Simulation summary

With r2SCAN, we obtain for In₃RbO₅ [Pnma] a volume of 15 Å³/atom.
With RPBE, we obtain for Pd₄La₃P₄ [Immm] an adsorption energy of H less that of CO by RPBE of 0.48 eV.
Calculations on the (010) surface of BaNb2O4 [Pbcm] with the study of adsorption in HSE06 (starting from r2SCAN's structures) (remark: at this coverage) yield an adsorption energy of H by HSE06 of 0.25 eV.
Calculations on In16CAs15 [I-43m] with r2SCAN+rVV10 yield a shear modulus of 26 GPa and a Young's modulus of 67 GPa.
With r2SCAN, we obtain for the (170) surface of PrRhIn2 [Cmcm] a work function of 3.5 eV.
Calculations on ZnPb₃K₈Cl₁₆ [C2/m] with DD-r2SCANH with spin-orbit coupling yield a theoretical band gap of 5.6 eV.
Calculations on MoSi₁₅F₆₄(111) surface [P4̄3m] with r2SCAN+rVV10 yield a surface energy of 0.1 J/m2.
With r2SCAN, we obtain for the (001) face of zinc arsenate (Zn₃(AsO₄)₂) [P2₁/c] a surface energy of 0.6 J/m2.
Calculations on Pt₄Rh₅(211) surface [I4/mmm] with r2SCAN yield a surface energy of 2.2 J/m2.
With HSE06+D3, we obtain for ordered AgIn₀.₅Al₀.₅Te₂ [I4̄] a net magnetic moment of 0.0 μB/atom.
Calculations on SnSc₄N₃ [P6₃/mmc] with r2SCAN, with faces that a learned potential relaxed and DFT didn't yield a formation energy of a 5 nm particle, from slabs that a learned potential relaxed and DFT didn't of -1.594 eV per atom.
Calculations on Ni₆Si₂B(112̄1) surface [P6̄2m] with RPBE yield an adsorption energy of H by RPBE of -0.56 eV.
With HSE06, we obtain for Li2MnN2 [P-3m1] a theoretical band gap of 2.1 eV.
Calculations on K3AlSe3 [P21/c] with r2SCAN yield a volume of 31 Å³/atom.
With r2SCAN, we obtain for RuNi₃Ge₂ [Pmc2₁] a net magnetic moment of 0.0 μB/atom.
Calculations on CdNa₂S₂(101) surface [Ibam] with r2SCAN+rVV10 yield a surface energy of 0.5 J/m2.
With r2SCAN+rVV10, we obtain for Zr₃Se₃S [Cm] a shear modulus of 40 GPa and a Young's modulus of 105 GPa.
With r2SCAN, we obtain for AlMgSi [Pnma] a volume of 18 Å³/atom.
With r2SCAN, we obtain for ordered Mg₀.₅Zn₀.₅O [P3m1] an electronic permittivity by r2SCAN of 3.44.
With r2SCAN, we obtain for SnLaO [P4/nmm] a shear modulus of 33 GPa and a Young's modulus of 87 GPa.
Calculations on BiCd3O6 [R-3] with HSE06 yield a theoretical band gap of 0.0 eV.
With r2SCAN, we obtain for double perovskite strontium copper tellurate a volume of 13 Å³/atom. In experiments on Sr2CuTeO6 (I4/m), the volume is 12.49 Å³/atom (diffraction).
With r2SCAN, we obtain for Co₆Fe(112̄0) surface [R3̄] a surface energy of 2.7 J/m2.
Calculations on a molybdenum-on-bismuth antisite defect in MoBi₁₄O₂₄ [P1] with the study of a defect (r2SCAN, against HSE06's band edges) yield a defect's formation energy in mid-gap, under the growth that favours it of 0.06 eV.